crystal & space group & functional & bulk modulus B [GPa] & observed \\
\hline
tetragonal PbBrF & P4/nmm & PBE & 14 & - \\
rocksalt CaTe & - & B3LYP & 36 & bulk modulus = 42 GPa (rock-salt) \\
L10 NbIr & - & MS2 & 284 & bulk modulus = 301 GPa (CuAu type) \\
cubic Cs2AgBiBr6 & Fm-3m & PBE & 20 & bulk modulus = 27.3 GPa \\
Co3Al2Si3O12 garnet & - & rVV10 & 170 & - \\
cubic Laves phase NbCr2 & - & vdW-DF-cx & 255 & bulk modulus = 229.4 GPa (experiment quoted from Chu et al. 1995) \\
half-Heusler ErPdBi & - & optB86b-vdW & 88 & - \\
α-MoSi2 & I4/mmm & LDA & 227 & bulk modulus = 191.8 GPa (tetragonal, sample density 5.991 g/cm3, about 96% dense) \\
hexagonal Ti2AlN & P63/mmc & LAK & 168 & bulk modulus = 169 GPa (powder, synchrotron X-ray diffraction in a diamond anvil cell to about 50 GPa) \\
zincblende GaP & F-43m & rev-vdW-DF2 & 78 & bulk modulus = 88 GPa (zincblende) \\
TmPO4 & I41/amd & BLYP & 135 & bulk modulus = 135 GPa (zircon, high-pressure powder XRD) \\
rocksalt PdH & - & revPBE+D3 & 200 & bulk modulus = 187 GPa (polycrystal, X-ray diffraction in a diamond anvil cell) \\
rutile GeO2 & P42/mnm & r2SCAN+D4 & 258 & bulk modulus = 265 GPa (rutile) \\
antifluorite Be2B & Fm-3m & optB88-vdW & 147 & bulk modulus = 124 GPa (298 K, adiabatic) \\
3R-CuCrO2 & - & BLYP, Reuss's bound, as under hydrostatic pressure & 130 & bulk modulus = 156 GPa (delafossite, rhombohedral, powder, high-pressure XRD) \\
cubic NaClO3 & - & revPBE & 17 & bulk modulus = 25.58 GPa (cubic, 298 K, adiabatic, from single-crystal constants, ultrasonic pulse) \\
tetragonal LiLuF4 & - & r2SCAN+rVV10 & 97 & bulk modulus = 85 GPa (tetragonal I4_1/a, Birch-Murnaghan fit to experimental P-V data) \\
orthorhombic PbHfO3 & Pbam & MS2 & 139 & bulk modulus = 142 GPa (orthorhombic perovskite) \\
hcp Tb & - & PBE+D3 & 41 & bulk modulus = 38.7 GPa (CRC handbook value) \\
tetragonal CaWO4 & I41/a & PET-MAD, Reuss's bound at 300 K, on a structure that the potential relaxed and DFT didn't & 82 & bulk modulus = 80.54 GPa (tetragonal, 293 K, adiabatic, Hill average of single-crystal elastic constants) \\
rock-salt CrN & Fm-3m & PBE+D3 & 264 & bulk modulus = 257 GPa (powder, 300 K, synchrotron X-ray diffraction in a large-volume press) \\
α-BeH2 & - & rVV10 & 26 & - \\
sursassite Mn2Al3Si3O11(OH)3 & - & LAK & 145 & - \\
KAl3(SO4)2(OH)6 & R-3m & LDA & 80 & - \\
BaMnF4 & Cmc21 & PBE0 & 57 & - \\
ZnGa2O4 spinel & - & r2SCAN, Reuss's bound at 300 K & 190 & bulk modulus = 233 GPa (spinel) \\
alpha-SnSe & Pnma & vdW-DF3-opt2, Reuss's bound, as under hydrostatic pressure & 31 & bulk modulus = 31.1 GPa (alpha-SnSe, GeS type, orthorhombic Pnma, synchrotron powder XRD in DAC) \\
quartz-type GaAsO4 & - & optB88-vdW & 38 & - \\
orthorhombic Rb2CuCl4 & Cmce & vdW-DF-cx, Reuss's bound, as under hydrostatic pressure & 15 & - \\
HgIn2Te4 & I-42m & PET-OMat, Reuss's bound at 300 K, on a structure that the potential relaxed and DFT didn't & 20 & bulk modulus = 29.9 GPa (defect stannite, single crystal, 77 K or room temperature, ultrasonic pulse superposition) \\
hcp Sc & - & PBEsol & 58 & bulk modulus = 57 GPa (293 K, adiabatic) \\
hexagonal Cs2W3O9(TeO3) & P63 & HSE06, Reuss's bound, as under hydrostatic pressure & 39 & - \\